Simulation summary

Cs$_2$OsO$_2$Cl$_4$ (I4/mmm) by r2SCAN+rVV10 → K$_0$ 15 GPa
Na$_2$CrF$_4$ (P2$_1$/c) by r2SCAN → average volume per atom 12.6 Å³ per atom; vs measured: volume 12.92 Å³/atom (diffraction)
LaTeI (R-3m) by HSE06 → calculated min. direct gap 2.80 eV
Cu$_2$MoSe$_4$ (I-42m) by HSE06 → calculated band-gap energy 1.51 eV
TlAuF$_4$ (I4/mcm) by HSE06 → calculated min. direct gap 3.74 eV, volumetric mass density 6.59 g/cm^3
thallium aluminum molybdate (P-3m1) by DD-r2SCANH with spin-orbit coupling → calculated band-gap energy 6.59 eV
AgMnCl3 (R3c) by r2SCAN+rVV10 → maximum altermagnetic spin splitting 0.11 eV, stabilization energy of the best altermagnetic state over the best non-altermagnetic state 15.2 meV per magnetic atom
EuBiO$_3$ (P4/nmm) by r2SCAN+rVV10 → average volume per atom 16.0 Å³ per atom
TaMoTe$_2$Se$_2$ (P-3m1) by r2SCAN+rVV10 → heat of formation -0.62 eV/atom
BaFe2O4 (C2) by r2SCAN+U → volumetric mass density 4.52 g/cm^3; vs measured: BaFe2O4 (hexagonal, P63/mmc): density 4.78 g/cm³ (298 K, X-ray)
MgAl2GeO6 (R3) by r2SCAN → volumetric mass density 4.55 g/cm^3, atomization energy per atom 5.78 eV/atom
Ti3Mo3Ge2C (P-62m) by r2SCAN → average volume per atom 14.2 Å³ per atom
CuFe$_2$Ge$_2$N$_5$ (C2) by PBE0 → DFT-PBE0 energy gap E$_g$ 3.13 eV
CoFe$_3$Se$_4$ (P-42m) by HSE06 → calculated min. direct gap 1.74 eV
stephanite (Ag$_5$SbS$_4$) by HSE06 → calculated min. direct gap 1.56 eV; vs measured: band gap 1.62 eV (stephanite, powder, diffuse reflectance spectroscopy)
Cs$_2$HfTe$_3$ (Cmcm) by r2SCAN+rVV10 → average volume per atom 43.8 Å³ per atom
CaMg (Pm-3m) by linear response in PBEsol → electron-phonon mass enhancement parameter λ 0.26
CaNiO$_3$ (R-3c) by r2SCAN → net magnetization 0.00 μB/atom
SrSm$_2$BeO$_5$ (Pna2$_1$) by HSE06 (remark: 4f levels left out) → calculated band-gap energy 5.46 eV
CsFeO$_2$ (Pca2$_1$) by HSE06 → largest site-resolved magnetic moment 3.71 μ_B, spontaneous magnetization 0.00 T, ferromagnetic stabilization energy relative to the lowest competing magnetic order -339 meV per magnetic atom; vs measured: CsFeO2 (Pbca): ordered moment 3.9 μB (for Fe, neutron powder diffraction)
La$_3$Rh$_5$B$_3$ (Pmm2) by r2SCAN → average volume per atom 17.1 Å³ per atom
Sr$_2$Lu$_6$O$_{11}$ (P1) by an estimate of Eu²⁺'s light (r2SCAN+U ΔSCF and a learned potential's force constants, scaled to measurement) → estimated photon energy of the 5d–4f luminescence of divalent europium 1.86 eV
LiNiFeO$_3$ (C2) by r2SCAN+U → calculated band-gap energy 2.49 eV
Mn$_2$FeCl$_6$ (Pnnm) by r2SCAN+U+rVV10 → largest site-resolved magnetic moment 4.47 μ_B, spontaneous magnetization 0.00 T, ferromagnetic stabilization energy relative to the lowest competing magnetic order -35 meV per magnetic atom
MgCd$_3$(CO$_3$)$_4$ (R-3) by r2SCAN → net magnetization 0.00 μB/atom
RbYSe$_2$ (P6$_3$/mmc) by HSE06 → calculated min. direct gap 3.27 eV
monoclinic erbium oxyhydroxide by r2SCAN (remark: 4f moments left out) → net magnetization 0.00 μB/atom
SmMn4Al8 (I4/mmm) by r2SCAN (remark: 4f moments left out) → net magnetization 0.00 μB/atom
La$_2$UO$_6$ (C2/m) by r2SCAN → K$_0$ 149 GPa
KCo$_2$S$_2$ (I4/mmm) by PBE → volumetric mass density 4.13 g/cm^3, decomposition energy (negative if stable) 4 meV per atom, atomization energy per atom 4.03 eV/atom, density of states at the Fermi level 0.79 per eV per atom
TaIrSn (F-43m) by r2SCAN → average volume per atom 19.8 Å³ per atom
Th$_2$OSe$_3$ (P-3m1) by HSE06 → calculated min. direct gap 2.93 eV